C6H11I3N2 (P-1): calculated and measured properties

### Volume
| source | value | notes |
|---|---|---|
| r2SCAN+rVV10 | 13.42 Å³/atom | calculated |
| expt. | 13.83 Å³/atom | 100 K, diffraction |